Ge2SiC (P-4m2), -2% uniaxial strain along [001]
functional: GFN1-xTB (tight binding)
calculated energy gap: 0.00 eV

antifluorite Na2Se (Fm-3m), +3% biaxial strain in the (001) plane
functional: r2SCAN+D3(BJ)
calculated energy gap: 2.55 eV

rutile-type OsO2, at 10 GPa
functional: WC
calculated energy gap: 0.00 eV

zinc-blende ZnSe (F-43m), -2.4% uniaxial strain along [001]
functional: HSE06@PBE
calculated energy gap: 2.33 eV
observed: unstrained ZnSe (cubic, F-43m): band gap 2.8 eV

NaAg2 (Fd-3m), +0.5% biaxial strain in the (001) plane
functional: DFT-r2SCAN
calculated energy gap: 0.00 eV
observed: unstrained NaAg2 (Fd-3m): band gap 0 eV (a metal, no gap)

MgAl2O4 spinel (Fd-3m), -3% uniaxial strain along [001]
functional: HSE06@PBE
calculated energy gap: 7.13 eV

Bi2O2Se (I4/mmm), +0.75% biaxial strain in the (001) plane
functional: PW91
calculated energy gap: 0.42 eV

ordered GaAs0.75P0.25 (P-43m)
functional: HSE06@PBE
calculated energy gap: 1.59 eV
observed: GaAs0.75P0.25 (alloy, F-43m): band gap 1.72 eV (film, photoluminescence)

Pt (Fm-3m), +4.5% uniaxial strain along [110], other dimensions held
functional: DFT-r2SCAN
calculated energy gap: 0.00 eV
observed: unstrained Pt (Fm-3m): band gap 0 eV (a metal, no gap)

ZrNbC2 (P4/mmm)
functional: rSCAN
calculated energy gap: 0.00 eV

Sc2InN3 (I4/mmm), +0.75% biaxial strain in the (001) plane
functional: DFT (LDA)
calculated energy gap: 0.46 eV

BaGaGeH (P3m1), on the lattice of SrGaGeH
functional: DFT-r2SCAN
calculated energy gap: 0.79 eV

La2PTe (P4/mmm)
functional: DFT (LDA)
calculated energy gap: 0.00 eV

antifluorite Li2Te (Fm-3m)
functional: DFT-HSE06
calculated energy gap: 3.60 eV

Sc2AlN3 (I4/mmm), +1.5% uniaxial strain along [001]
functional: PBE0
calculated energy gap: 2.07 eV

rock salt CaS
functional: HSE06@PBE
calculated energy gap: 3.51 eV
observed: band gap 4.43 eV (NaCl type, single crystal, 2 K, indirect, X conduction band to Γ valence band)

ordered Zn0.5Cd0.5Te (P-4m2)
functional: r2SCAN0
calculated energy gap: 2.81 eV

cubic BAs (F-43m), +3.6% uniaxial strain along [111], other dimensions held
functional: GW (G₀W₀@PBE)
calculated energy gap: 1.68 eV
observed: unstrained BAs (zincblende, F-43m): band gap 1.83 eV (single crystal, UV-Vis transmission)

ScAl2N3 (P3m1), on the lattice of GaAl2N3
functional: PBEsol0
calculated energy gap: 4.87 eV

Ga2AlP3 (I-4m2)
functional: DFT-PBEsol
calculated energy gap: 1.47 eV

zinc blende GaP
functional: GW (G₀W₀@PBE)
calculated energy gap: 2.07 eV
observed: band gap 2.24 eV (sphalerite, 298 K)

TiCuAl (F-43m)
functional: DFT-PBE
calculated energy gap: 0.00 eV

rock-salt CaSe (Fm-3m)
functional: DFT-PBE
calculated energy gap: 1.98 eV
observed: band gap 3.85 eV (NaCl type, single crystal, 2 K, indirect, X conduction band to Gamma valence band)

rock-salt CsBr (Fm-3m)
functional: DFT (LDA)
calculated energy gap: 4.24 eV
observed: CsBr (Pm-3m): band gap 7.3 eV